Calculated properties

CaRuSn (space group P4/nmm, tetragonal), (1 0 0)-oriented surface, 6.8 Å film by DFT-LDA => vacuum work function 3.81 eV
RhSc3 (space group Pnma, orthorhombic), (0 0 1)-oriented surface, 9.0 Å film by r2SCAN meta-GGA => vacuum work function 2.85 eV
P6Sc5Y (space group C2/m, monoclinic), (0 1 0)-oriented surface, 16.9 Å film by vdW-DF => vacuum work function 4.08 eV
NSnY2 (space group R-3m, rhombohedral), (11-20)-oriented surface, 5.2 Å film by mBEEF => vacuum work function 3.00 eV
AgSc4Zn (space group P4/mmm, tetragonal), (1 1 0)-oriented surface, 9.2 Å film by HSE06 hybrid DFT => vacuum work function 3.14 eV
AuSb2Sn (space group Cmmm, orthorhombic), (1 0 0)-oriented surface, 5.9 Å film by r2SCAN meta-GGA => vacuum work function 3.61 eV
CeSn (space group P6_3/mmc, hexagonal), (10-10)-oriented surface, 15.1 Å film by DFT (PBEsol) => vacuum work function 4.42 eV
CaCo2PSi (space group I4mm, tetragonal), (1 0 0)-oriented surface, 3.8 Å film by r²SCAN+rVV10 => vacuum work function 4.06 eV
D024 Pt3Ti, (0001)-oriented surface, 15.7 Å film by vdW-DF3-opt1 => vacuum work function 5.46 eV; vs measured: Pt3Ti (Pm-3m): work function = 5.02 eV (single crystal, (111) face, ultraviolet photoelectron spectroscopy)
Ag4Cu (space group P4/nmm), (110) surface, 8.1 Å film by DFT (PBEsol) => vacuum work function 4.44 eV
AuCu5Pt6 (space group Immm, orthorhombic), (0 0 1)-oriented surface, 11.6 Å film by DFT (PBEsol) => vacuum work function 5.39 eV
AgMnSnTe3, slab model of the (001) surface, about 9 Å thick (on the ordered crystal's own axes) by DFT-LDA => vacuum work function 5.00 eV